First-principles data

Q: What does r2SCAN meta-GGA give for magnesium orthostannate (Mg₂SnO₄) (space group Pbam)?
A: The atomic volume is 11.1 Å³ per atom.

Task: estimate the r²SCAN+SOC result for BrIP₂Sr₄ (space group R-3m).
Answer: electron effective mass m* 0.45 m_0

Task: estimate the PET-MAD-S 1.6 (machine-learned potential) result for CsK₃S₂ (space group P-4m2).
Answer: ΔHf -1.26 eV/atom

Q: What does PET-OMat-S (machine-learned potential) give for CuIrNi (space group I4mm) (at 5 GPa)?
A: The atomic volume is 12.2 Å³ per atom.

Q: What does r2SCAN meta-GGA give for B₂LaRu₂ (space group I4/mmm)?
A: The ΔHf is -0.53 eV/atom.

Task: estimate the PET-OMat-S (machine-learned potential) result for Fe2CoPtNi2 (space group P4mm) (-2.4% biaxial strain in the (110) plane).
Answer: energy relative to the unstrained structure 9.101 meV/atom and mean in-plane normal stress in the tension-positive convention -5.571 GPa

Task: estimate the HSE06 hybrid DFT result for CdZn3S3Te (space group P3m1).
Answer: lowest optical-branch frequency at the BZ center (negative for an imaginary mode) 40.49 cm-1

Task: estimate the MACE-MPA-0 (machine-learned potential) result for Li2BaCaAs2 (space group P-3m1).
Answer: B0 41 GPa

Q: What does SCAN give for Cd₅SSe₂Te₂ (space group I4mm) (remark: doubtful: it includes the strain energy of another functional's geometry)?
A: The ΔHf is -0.46 eV/atom.

Q: What does r2SCAN meta-GGA give for CaCdZn2S4 (space group Amm2) (+1.5% uniaxial strain along [100], other dimensions held)?
A: The static k value is 8.8.

Task: estimate the PET-MAD-S 1.6 (machine-learned potential) result for Be₂HgSSe₂ (space group P3m1).
Answer: B0 63 GPa

Task: estimate the B3LYP result for HfMgO₅Si (space group Cc) (on the lattice of MgTiSiO5).
Answer: calculated energy band gap 6.74 eV

Q: What does PET-MAD-S 1.6+D3(BJ) (machine-learned potential) give for Br₃INV (space group P-1)?
A: The Hill shear modulus is 7.38 GPa, the E_VRH is 18.88 GPa and the Poisson's ratio νH in the Hill approximation is 0.278.

Task: estimate the r2SCAN meta-GGA result for F₃MoO₃Rb₃ (space group R3).
Answer: ΔHf -2.66 eV/atom

Measurements on Cs2PtCl6 (Fm-3m) find an optical gap of 2.16 eV (powder).
Task: estimate the GW (G0W0 from PBE) result for vacancy-ordered double perovskite caesium hexachloroplatinate (space group Fm-3m).
Answer: calculated energy band gap 4.35 eV

Q: What does DFT-LDA give for CdLi₂MgN₂ (space group R3m) (remark: doubtful: it includes the strain energy of another functional's geometry)?
A: The ΔHf is -0.50 eV/atom.